Computed values

According to PET-OMat-S (machine-learned potential), Pt₇Ni₂ (space group #162) (at p = 7.5 GPa) (remark: without LO-TO splitting) has a highest-frequency Γ mode without LO–TO splitting of 220 1/cm.
According to DFT-r2SCAN, InGa3SbAs3 (space group Amm2) (remark: without LO-TO splitting) has a highest-frequency Γ mode without LO–TO splitting of 251 1/cm.
According to DFT-r2SCAN, InAl₂B₂N₅ (space group #44) (+3% uniaxial deformation along [001], cell otherwise fixed) (remark: without LO-TO splitting) has a highest-frequency Γ mode without LO–TO splitting of 918 1/cm.
According to PET-OMat-S (machine-learned potential), VRuPt₂ (space group #123) (remark: without LO-TO splitting) has a highest-frequency Γ mode without LO–TO splitting of 215 1/cm.
According to HSE12s, SrCO3 (space group R3m) (-1% uniaxial strain along [1-100]) (remark: without LO-TO splitting) has a highest-frequency Γ mode without LO–TO splitting of 1531 1/cm. Experiment gives unstrained SrCO3 (Pnma) a highest zone-centre phonon of 1546 cm⁻¹ (298 K, Raman spectroscopy).
At the rVV10 level, Sc₂SiGeSe₆ (space group #146) ((0001) biaxial strain, ε = -3%) (remark: without LO-TO splitting) shows a highest-frequency Γ mode without LO–TO splitting of 435 1/cm.
According to DFT (LDA), GeS2 (space group I-42d) (-1.5% biaxial strain in the (001) plane) (remark: doubtful: it relaxed to a cell whose proportions differ from the given one's by over 8%; without LO-TO splitting) has a highest-frequency Γ mode without LO–TO splitting of 402 1/cm.
At the SevenNet-0 (machine-learned potential) level, A15 Mo3Si (space group Pm-3n) (on the lattice of Ti3Si) (remark: without LO-TO splitting) shows a highest-frequency Γ mode without LO–TO splitting of 289 1/cm.